DFT results

Sc6Ru4FeCo in Pmmm (1 + 1 superlattice) was studied in DFT-PBEsol, where its net magnetization equals 0.1 μB per atom.
Fe2CoNi in Pmmm was studied in DFT (LDA), where its net magnetization equals 1.2 μB per atom.
CrFeNi8 in P4/m, #83 (superlattice with 1/1 periodicity) was studied in SCAN, where its net magnetization equals 1.1 μB per atom.
Within LDA (VWN), Co4FeNb in F-43m, #216 is found to have a net magnetization of 1.0 μB per atom.
AuCuPtTi in I-4m2, #119 was studied in DFT (LDA), where its net magnetization equals 0.0 μB per atom.
Within DFT-PBEsol, CoFe6MnNi2Pd2 in Pm, #6 (superlattice with 1/1 periodicity) (remark: doubtful) is found to have a net magnetization of 1.3 μB per atom.
CrCuTe2 in R-3m, #166 was studied in DFT-PBEsol, where its net magnetization equals 0.8 μB per atom.
Within TM, L10 CoNi (superlattice with 1/1 periodicity) is found to have a net magnetization of 1.2 μB per atom. In experiments on CoNi (alloy, Fm-3m), the saturation moment per atom is 1.235 μB (magnetic induction).
Al4GdY in F-43m, #216 (superlattice with 1/1 periodicity) was studied in PBEsol+SOC, where its net magnetization equals 1.3 μB per atom.
Within DFT-PBEsol, AlCo4Nb in Pmma, #51 (superlattice with 2/2 periodicity) is found to have a net magnetization of 0.5 μB per atom.
Within DFT-r2SCAN, AsSU in P4/nmm, #129 is found to have a net magnetization of 0.9 μB per atom. In the lab, it shows a saturation moment per atom of 0.39 μB (4.2 K, spontaneous moment from easy-axis magnetisation).
inverse Heusler AlFe2Ni was studied in DFT (LDA), where its net magnetization equals 1.1 μB per atom. As measured, it has a saturation moment per atom of 1.115 μB (inverse Heusler, Hg2CuTi type, SQUID magnetometry).
Within SCAN, Co2GaNb in Fm-3m, #225 is found to have a net magnetization of 0.5 μB per atom. As measured, Co2GaNb (Fm-3m) has a saturation moment per atom of 0.4475 μB (10 K, magnetization).
Co2Mo2TaTi2W in Pmm2, #25 (superlattice with 2/2 periodicity) was studied in DFT-r2SCAN, where its net magnetization equals 0.3 μB per atom.
Within BLYP, ZrTiMn2Co2 in P-4m2 (2 + 2 superlattice) is found to have a net magnetization of 0.4 μB per atom.
zircon-type DyO4V was studied in DFT-r2SCAN, where its net magnetization equals 0.8 μB per atom.